{"compound": "Nb₃Ru", "space_group": "#223", "method": "r²SCAN", "Poisson's ratio (Voigt–Reuss–Hill average)": 0.344, "aggregate compressional wave velocity V_P [km s⁻¹]": 5.889, "polycrystalline shear wave velocity [km s⁻¹]": 2.871, "Debye temperature (elastic) [K]": 373.7}
{"compound": "BaCaZn₂Ge₂", "space_group": "#164", "method": "GGA-PBEsol", "Poisson's ratio (Voigt–Reuss–Hill average)": 0.205, "aggregate compressional wave velocity V_P [km s⁻¹]": 4.264, "polycrystalline shear wave velocity [km s⁻¹]": 2.597, "Debye temperature (elastic) [K]": 298.2}
{"compound": "Ba₂HfTaO₆", "space_group": "#225", "method": "r²SCAN", "Poisson's ratio (Voigt–Reuss–Hill average)": 0.274, "aggregate compressional wave velocity V_P [km s⁻¹]": 6.072, "polycrystalline shear wave velocity [km s⁻¹]": 3.389, "Debye temperature (elastic) [K]": 465.2}
{"compound": "AuCu₃", "space_group": "#47", "method": "GGA-PBEsol", "Poisson's ratio (Voigt–Reuss–Hill average)": 0.370, "aggregate compressional wave velocity V_P [km s⁻¹]": 4.317, "polycrystalline shear wave velocity [km s⁻¹]": 1.963, "Debye temperature (elastic) [K]": 281.3, "lab value": "AuCu3 (Pm-3m): Debye temperature 285 K (calorimetric, low-temperature limit)"}
{"compound": "rock salt BaTe", "method": "r²SCAN", "Poisson's ratio (Voigt–Reuss–Hill average)": 0.255, "aggregate compressional wave velocity V_P [km s⁻¹]": 3.309, "polycrystalline shear wave velocity [km s⁻¹]": 1.897, "Debye temperature (elastic) [K]": 177.7}
{"compound": "TaMoSi₂", "space_group": "#25", "method": "GGA-PBEsol", "Poisson's ratio (Voigt–Reuss–Hill average)": 0.386, "aggregate compressional wave velocity V_P [km s⁻¹]": 5.398, "polycrystalline shear wave velocity [km s⁻¹]": 2.329, "Debye temperature (elastic) [K]": 317.6}
{"compound": "rock-salt RbH", "space_group": "Fm-3m", "method": "PET-OMAD-S (machine-learned potential)", "Poisson's ratio (Voigt–Reuss–Hill average)": 0.253, "aggregate compressional wave velocity V_P [km s⁻¹]": 3.155, "polycrystalline shear wave velocity [km s⁻¹]": 1.815, "Debye temperature (elastic) [K]": 202.2}
{"compound": "ZrV₃C₄", "space_group": "#221", "method": "GGA-PBEsol", "Poisson's ratio (Voigt–Reuss–Hill average)": 0.216, "aggregate compressional wave velocity V_P [km s⁻¹]": 9.440, "polycrystalline shear wave velocity [km s⁻¹]": 5.682, "Debye temperature (elastic) [K]": 874.7}
{"compound": "Pd₆InSn", "space_group": "#225", "method": "GGA-PBEsol", "Poisson's ratio (Voigt–Reuss–Hill average)": 0.363, "aggregate compressional wave velocity V_P [km s⁻¹]": 4.626, "polycrystalline shear wave velocity [km s⁻¹]": 2.146, "Debye temperature (elastic) [K]": 287.7}
{"compound": "rock salt BaO", "space_group": "#225", "method": "r²SCAN", "Poisson's ratio (Voigt–Reuss–Hill average)": 0.289, "aggregate compressional wave velocity V_P [km s⁻¹]": 4.585, "polycrystalline shear wave velocity [km s⁻¹]": 2.498, "Debye temperature (elastic) [K]": 299.3, "lab value": "Poisson's ratio 0.297 (isotropic average of measured elastic constants), longitudinal speed of sound 4.489 km/s (rock salt, 280 K, adiabatic, Hill average of single-crystal constants, ultrasonic pulse), transverse speed of sound 2.43 km/s (rock salt, 298 K, adiabatic, Hill average of single-crystal constants, ultrasonic pulse), Debye temperature 291 K (NaCl type, from elastic constants)"}
{"compound": "SrBaAl2", "space_group": "Amm2", "method": "GGA-PBEsol", "Poisson's ratio (Voigt–Reuss–Hill average)": 0.323, "aggregate compressional wave velocity V_P [km s⁻¹]": 3.469, "polycrystalline shear wave velocity [km s⁻¹]": 1.773, "Debye temperature (elastic) [K]": 181.6}
{"compound": "KCaIrH6", "space_group": "F-43m", "method": "N12", "Poisson's ratio (Voigt–Reuss–Hill average)": 0.283, "aggregate compressional wave velocity V_P [km s⁻¹]": 3.855, "polycrystalline shear wave velocity [km s⁻¹]": 2.121, "Debye temperature (elastic) [K]": 311.6}
{"compound": "Cu₃BiSe₄", "space_group": "#215", "method": "GGA-PBEsol", "Poisson's ratio (Voigt–Reuss–Hill average)": 0.398, "aggregate compressional wave velocity V_P [km s⁻¹]": 3.649, "polycrystalline shear wave velocity [km s⁻¹]": 1.500, "Debye temperature (elastic) [K]": 178.1}
{"compound": "RhAl₃", "space_group": "#223", "method": "GGA-PBEsol", "Poisson's ratio (Voigt–Reuss–Hill average)": 0.234, "aggregate compressional wave velocity V_P [km s⁻¹]": 7.157, "polycrystalline shear wave velocity [km s⁻¹]": 4.218, "Debye temperature (elastic) [K]": 571.5}
{"compound": "VNi₅", "space_group": "#216", "method": "HSE", "Poisson's ratio (Voigt–Reuss–Hill average)": 0.300, "aggregate compressional wave velocity V_P [km s⁻¹]": 6.468, "polycrystalline shear wave velocity [km s⁻¹]": 3.459, "Debye temperature (elastic) [K]": 517.4}
{"compound": "HfAuAl", "space_group": "#216", "method": "LDA", "Poisson's ratio (Voigt–Reuss–Hill average)": 0.302, "aggregate compressional wave velocity V_P [km s⁻¹]": 4.521, "polycrystalline shear wave velocity [km s⁻¹]": 2.409, "Debye temperature (elastic) [K]": 297.2}
{"compound": "MgPd₂Al", "space_group": "#225", "method": "r²SCAN", "Poisson's ratio (Voigt–Reuss–Hill average)": 0.352, "aggregate compressional wave velocity V_P [km s⁻¹]": 5.186, "polycrystalline shear wave velocity [km s⁻¹]": 2.476, "Debye temperature (elastic) [K]": 337.7}
{"compound": "WPt₂Cu", "space_group": "#47", "method": "GGA-PBEsol", "Poisson's ratio (Voigt–Reuss–Hill average)": 0.314, "aggregate compressional wave velocity V_P [km s⁻¹]": 4.842, "polycrystalline shear wave velocity [km s⁻¹]": 2.524, "Debye temperature (elastic) [K]": 346.9}
{"compound": "ScInCdSe3", "space_group": "Cmcm", "method": "HSE", "Poisson's ratio (Voigt–Reuss–Hill average)": 0.282, "aggregate compressional wave velocity V_P [km s⁻¹]": 2.452, "polycrystalline shear wave velocity [km s⁻¹]": 1.350, "Debye temperature (elastic) [K]": 149.0}
{"compound": "Y₃AlO", "space_group": "#221", "method": "r²SCAN", "Poisson's ratio (Voigt–Reuss–Hill average)": 0.246, "aggregate compressional wave velocity V_P [km s⁻¹]": 5.759, "polycrystalline shear wave velocity [km s⁻¹]": 3.341, "Debye temperature (elastic) [K]": 400.0}
{"compound": "LiMgN", "space_group": "F-43m", "method": "GGA-PBEsol", "Poisson's ratio (Voigt–Reuss–Hill average)": 0.177, "aggregate compressional wave velocity V_P [km s⁻¹]": 9.431, "polycrystalline shear wave velocity [km s⁻¹]": 5.910, "Debye temperature (elastic) [K]": 893.6}
{"compound": "MgHf₃N", "space_group": "#221", "method": "r²SCAN", "Poisson's ratio (Voigt–Reuss–Hill average)": 0.296, "aggregate compressional wave velocity V_P [km s⁻¹]": 4.714, "polycrystalline shear wave velocity [km s⁻¹]": 2.537, "Debye temperature (elastic) [K]": 324.7}
{"compound": "KNa₂Bi", "space_group": "#225", "system": "on the lattice of KNa2Sb", "method": "PBEsol+D3(BJ)", "Poisson's ratio (Voigt–Reuss–Hill average)": 0.201, "aggregate compressional wave velocity V_P [km s⁻¹]": 3.347, "polycrystalline shear wave velocity [km s⁻¹]": 2.048, "Debye temperature (elastic) [K]": 226.4}
{"compound": "rock-salt ZrC", "space_group": "Fm-3m", "method": "r²SCAN", "Poisson's ratio (Voigt–Reuss–Hill average)": 0.201, "aggregate compressional wave velocity V_P [km s⁻¹]": 8.387, "polycrystalline shear wave velocity [km s⁻¹]": 5.131, "Debye temperature (elastic) [K]": 715.7, "lab value": "Poisson's ratio 0.196 (cubic, 293 K, polycrystal average from single-crystal data), longitudinal speed of sound 8.24 km/s (298 K), Debye temperature 699 K (experimental value quoted from Chang)"}
{"compound": "Ca₂PdAuP₂", "space_group": "#187", "method": "GGA-PBEsol", "Poisson's ratio (Voigt–Reuss–Hill average)": 0.303, "aggregate compressional wave velocity V_P [km s⁻¹]": 4.649, "polycrystalline shear wave velocity [km s⁻¹]": 2.469, "Debye temperature (elastic) [K]": 303.3}
{"compound": "MgInZn2", "space_group": "Cmmm", "method": "GGA-PBEsol", "Poisson's ratio (Voigt–Reuss–Hill average)": 0.365, "aggregate compressional wave velocity V_P [km s⁻¹]": 3.616, "polycrystalline shear wave velocity [km s⁻¹]": 1.667, "Debye temperature (elastic) [K]": 211.0}
{"compound": "Pd7Te", "space_group": "Fm-3m", "method": "GGA-PBEsol", "Poisson's ratio (Voigt–Reuss–Hill average)": 0.406, "aggregate compressional wave velocity V_P [km s⁻¹]": 4.444, "polycrystalline shear wave velocity [km s⁻¹]": 1.772, "Debye temperature (elastic) [K]": 240.9}
{"compound": "MnFeInGa", "space_group": "#47", "method": "GGA-PBEsol", "Poisson's ratio (Voigt–Reuss–Hill average)": 0.294, "aggregate compressional wave velocity V_P [km s⁻¹]": 4.934, "polycrystalline shear wave velocity [km s⁻¹]": 2.666, "Debye temperature (elastic) [K]": 365.1}
{"compound": "Ni₄In₅Sn₃", "space_group": "#215", "method": "PET-OMat-S (machine-learned potential)", "Poisson's ratio (Voigt–Reuss–Hill average)": 0.304, "aggregate compressional wave velocity V_P [km s⁻¹]": 3.966, "polycrystalline shear wave velocity [km s⁻¹]": 2.104, "Debye temperature (elastic) [K]": 257.3}
{"compound": "La₃GaO", "space_group": "#221", "method": "GGA-PBEsol", "Poisson's ratio (Voigt–Reuss–Hill average)": 0.280, "aggregate compressional wave velocity V_P [km s⁻¹]": 4.292, "polycrystalline shear wave velocity [km s⁻¹]": 2.374, "Debye temperature (elastic) [K]": 272.5}
{"compound": "ScNbO₄", "space_group": "#216", "method": "vdW-DF3-opt1", "Poisson's ratio (Voigt–Reuss–Hill average)": 0.429, "aggregate compressional wave velocity V_P [km s⁻¹]": 6.847, "polycrystalline shear wave velocity [km s⁻¹]": 2.420, "Debye temperature (elastic) [K]": 268.6}
{"compound": "NaCl-type NaH", "method": "LDA", "Poisson's ratio (Voigt–Reuss–Hill average)": 0.174, "aggregate compressional wave velocity V_P [km s⁻¹]": 6.141, "polycrystalline shear wave velocity [km s⁻¹]": 3.857, "Debye temperature (elastic) [K]": 539.0}